Simulation summary

* aluminum arsenide (AlAs): PBE average volume per atom 24 Å³/atom [experimental value: volume 22.67 Å³/atom (diffraction)]
* TiNbO₄ (space group R3̄m): SCAN total magnetic moment per atom 0.2 μB/atom
* Cd₄Mg₃ZnTe₈ (space group I4̄m2), at 1.5 GPa: PBEsol hole conductivity effective mass (directional harmonic mean) 0.244 m0
* NiFe2 (space group I4/mmm): PBE average volume per atom 11 Å³/atom
* HgFeAl₄O₈ (space group F4̄3m): PBEsol (remark: doubtful) near-Fermi-level density of states (DOS, window half-width ≈ 0.4 eV) 0.207 states/eV per atom, electron spin polarization in an energy window around E_F -97.01 %
* In2Al2N3Sb (space group P3m1), -3% biaxial strain in the (0001) plane: r²SCAN+D3(BJ) strain perpendicular to the (0001) plane 0.838 %
* chromium nitride (CrN) (space group P6̄m2), +2.4% biaxial strain in the (11-20) plane, other dimensions held: PET-OMAD-S (machine-learned potential) strain energy per atom 22.59 meV atom⁻¹, mean in-plane stress σ_∥ (positive = tensile) 18.07 GPa
* CdIn (space group P6̄m2): CHGNet 0.3.0 (machine-learned potential) average volume per atom 25 Å³/atom
* MgZnSe2 (space group R3m), +1.5% uniaxial strain along [0001]: PBEsol (remark: without LO-TO splitting) highest phonon wavenumber at q = 0 (without LO–TO splitting) 289 cm^-1
* A15 Nb₃Sb: MS2 (remark: doubtful) near-Fermi-level density of states (DOS, window half-width ≈ 0.2 eV) 0.458 states/eV per atom
* Ga3Te2S (space group P-3m1), P-3m1 order with 17% unlike pairs: r2SCAN average volume per atom 23 Å³/atom
* MnNiSSe (space group Pmc2₁), -1% uniaxial strain along [100]: LDA total magnetic moment per atom 0.8 μB/atom
* GaAlNP (space group R3m): WC lowest q = 0 optical phonon frequency ν_opt (minus sign if imaginary) 116.8 cm^-1
* Hf3S5Te, sheet: PBEsol valence band maximum below the vacuum level 5.9 eV
* Ge5SiN8 (space group I-4), -1.2% biaxial strain in the (001) plane: PBEsol strain perpendicular to the (001) plane 1.388 %
* Na₂SrGeS₄ (space group I4̄2m), +3% uniaxial strain along [001], other dimensions held: HSE06@PBE calculated band gap 3.6 eV [experimental value: unstrained Na2SrGeS4 (trigonal): band gap 3.8 eV]